Computed values

HSE06 run on BaPdS2 (Cmcm), biaxially strained by -2% in the (001) plane finished: calculated minimum direct energy gap = 1.675 eV, energy relative to the unstrained structure = 7.586 meV per atom, mean in-plane normal stress in the tension-positive convention = -2.325 GPa
HSE06 run on MgHgS2 (Cm) finished: calculated minimum direct energy gap = 2.070 eV
HSE06@PBE run on Ca2ZrSnS6 (P21/c), +0.8% biaxial strain in the (001) plane finished: calculated minimum direct energy gap = 1.498 eV
B3PW91 run on CZTSe (I-42m), shear strain of +4.5% between the [110] and [001] directions (remark: doubtful: the step to a band edge, which was taken from another method's bands, may not hold here) finished: calculated minimum direct energy gap = 0.814 eV [experimental value: unstrained Cu2ZnSnSe4 (I-4): band gap 1.0 eV]
rVV10 run on C6H8O4 (P1) finished: calculated minimum direct energy gap = 3.180 eV
HSEsol run on Cs4Au2PBi (Amm2) finished: calculated minimum direct energy gap = 1.621 eV
SCAN0 run on Hg2Cd4S3Se3 (P3m1) finished: calculated minimum direct energy gap = 1.731 eV
HSE06 run on Cd2Zn5S5Se2 (R3m) finished: calculated minimum direct energy gap = 2.432 eV
HSE06@PBE run on baddeleyite-type hafnium oxide, biaxially strained by -1.5% in the (001) plane finished: calculated minimum direct energy gap = 5.985 eV [experimental value: unstrained HfO2 (monoclinic, P21/c): smallest direct gap 5.61 eV (powder, 300 K, diffuse reflectance)]
HSE06@PBE run on Ba2BiTaO6 (Pmm2) finished: calculated minimum direct energy gap = 3.342 eV [experimental value: Ba2BiTaO6 (R-3): band gap 3.2 eV (film, 40 nm, optical absorption)]
r2SCAN0 run on carbon dioxide (Pbcn), external pressure of 4.5 GPa finished: calculated minimum direct energy gap = 9.719 eV
WC run on TlPbBr3 (Pnma) finished: calculated minimum direct energy gap = 2.734 eV
TPSS run on Mg3Hg2S4Te (Imm2) finished: calculated minimum direct energy gap = 0.663 eV
GW (G₀W₀@PBEsol) run on Al7P5As2 (R3m) finished: calculated minimum direct energy gap = 2.855 eV
CAM-B3LYP run on Cs2RbScF6 (Fm-3m) finished: calculated minimum direct energy gap = 11.83 eV
rev-vdW-DF2 run on C6H11NO2 (P-1), +1.5% [010] uniaxial strain (remark: doubtful: a label or description may not fit the structure that was computed) finished: calculated minimum direct energy gap = 4.925 eV